crystal, symmetry, case, measured, method, remark, result
hafnia, Pbcn, -, HfO2 (P21/c): volume = 11.53 Å³/atom (diffraction), MACE-MPA-0 (machine-learned potential), -, mean atomic volume 12.4 Å^3/atom
ordered Mg0.4Cd0.2Zn0.4O, Imm2, "Mn dopant on a Zn site (site 1 of 2), 1 in 10", -, DFT-HSE06, -, calculated maximum gap around the Fermi energy 1.812 eV; calculated highest occupied to lowest unoccupied eigenvalue gap 1.812 eV; total magnetization of the cell 5 μB; largest local spin magnetic moment μ_spin 4.248 μB
Hf2TiGe2, P4/mbm, "neutral Hf vacancy, 30-atom cell", -, DFT-r2SCAN, -, average outward breathing displacement of the defect's nearest neighbours -0.072 Å; maximum host-atom displacement 0.156 Å
ordered HgS0.25Te0.75, P-4m2, "Sb dopant on a Te site (site 2 of 2), 8.33% Sb", -, r2SCAN+rVV10, "doubtful: the moment doesn't fit the electron count, so bands are partly filled on this k-mesh", calculated highest occupied to lowest unoccupied eigenvalue gap 0.000 eV
TiMg, P4/nmm, "(101) surface plane, 8.2 Å film", -, DFT (LDA), doubtful: it includes the strain energy of another functional's geometry, surface energy σ 1.44 J m⁻²
GaV3C, Cmcm, "B dopant on a C site, 1 in 6", -, r2SCAN+SOC, -, energy of substitution 0.93 eV
CsHO, Cmc21, -, -, HSE06+BSE, -, real part of the complex refractive index at 589 nm with excitonic effects 1.788
Al5Si, P-62m, "(10-10) surface plane, 4.2 Å film", -, r2SCAN+rVV10, doubtful: it includes the strain energy of another functional's geometry, surface energy σ 1.19 J m⁻²
keatite (SiO2), P43212, "F substituting for O (site 1 of 3), 1 in 24", -, MS-PBEl, "doubtful: differences from other cells or methods may come from unequal k-meshes, smearings or other settings", largest local spin magnetic moment μ_spin 0.289 μB
Sr2Zn4AlSn3, C222, "In substituting for Zn (site 2 of 3), 1 in 12", -, DFT-r2SCAN, -, unit cell dimension a 6.409 Å; unit cell dimension b 6.445 Å; unit-cell edge length c 11.45 Å; average nearest-neighbor distance at the 4-coordinate dopant site 2.866 Å; volume change per atom 2.059 %
Ga4Pt4La3, C2/m, "Pd dopant on a Pt site (6-fold site), 1 in 12", -, EV93, -, electronic density of states near the Fermi level (within about 0.4 eV) 0.500 states/eV per atom
ScSbSe2Te, -, "S dopant on a Te site (next to 3 Sb) in a sheet, 1 in 6", -, DFT-r2SCAN, doubtful, ionization potential (IP) 5.07 eV
Ga2NiSc, Cmcm, -, -, vdW-DF2, doubtful: it includes the strain energy of another functional's geometry, formation enthalpy -0.39 eV per atom
strontium cobalt tungstate, P21/c, -, "ordered moment = 2.35 μB (powder, for Co, 4 K, neutron diffraction)", r2SCAN+rVV10, -, largest local spin magnetic moment μ_spin 2.657 μB
silver chloride, P42/mnm, "(100) surface plane, 14.1 Å film", AgCl (Fm-3m): ionisation energy = 6 eV (photoemission threshold), PBEsol+D3(BJ), -, ionization potential (IP) 5.97 eV
MgCaSrP2, Cmc21, -, -, DFT-r2SCAN, -, electron effective mass m* 0.37 m_e